DFT results

According to r²SCAN+rVV10, Rh2BiSb [P21/m] has an E_f of -0.37 eV/atom.
According to the study of a defect in DD-RSH-CAM (with r²SCAN's lattice and size correction), a nitrogen substitutional on oxygen (N_{O}) in monoclinic Ge2O5Pb [P21/c, monoclinic] has a donor level below the CBM (DD-RSH-CAM) of 4.47 eV, a defect acceptor ionization energy EA − EV from DD-RSH-CAM of 2.47 eV and a deepest defect level from the nearest band edge (DD-RSH-CAM) of 2.47 eV.
According to r²SCAN+rVV10, orthorhombic F3IO5Zn3 [Cmmm, orthorhombic] has an E_f of -1.52 eV/atom.
According to r²SCAN, monoclinic Na5SbSe8W [C2, monoclinic] has a magnetic moment per atom of 0.00 Bohr magnetons per atom.
At the r²SCAN+rVV10 level, tetragonal Cl2NPZn4 [I-42m, tetragonal] shows a ρ_calc of 4.23 g/cc, a signed distance to the hull of all other phases (positive above) of 106 meV per atom and a cohesion energy of 2.84 eV/atom.
According to r²SCAN+U, orthorhombic Ti21W2O48 (titanium tungsten oxide) [Pmm2, orthorhombic] has a magnetic moment per atom of 0.00 Bohr magnetons per atom.
At the r²SCAN level, FeTi2O5 [Cmcm] shows a cell volume per atom of 11.4 A^3/atom. In the lab, it shows a volume of 11.62 Å³/atom (diffraction).
According to r²SCAN+rVV10, monoclinic Ca5Pb6Bi4Te18 (calcium lead bismuth telluride) [C2/m, monoclinic] has a cell volume per atom of 34.1 A^3/atom.
According to HSE, monoclinic Bi3Mn2S7SbSe [Cm, monoclinic] has a calculated energy gap of 1.80 eV.
At the r²SCAN level, Ba2LuZrHO5 [I4mm] shows a cell volume per atom of 15.5 A^3/atom.
At the r²SCAN level, hexagonal Nd3Ni7B2 (neodymium nickel boride) [P63/mmc, hexagonal] shows an E_f of -0.38 eV/atom.
According to rev-vdW-DF2, rhombohedral C2OPm4 [R-3m, rhombohedral] (remark: 4f levels left out) has a calculated energy gap of 0.00 eV.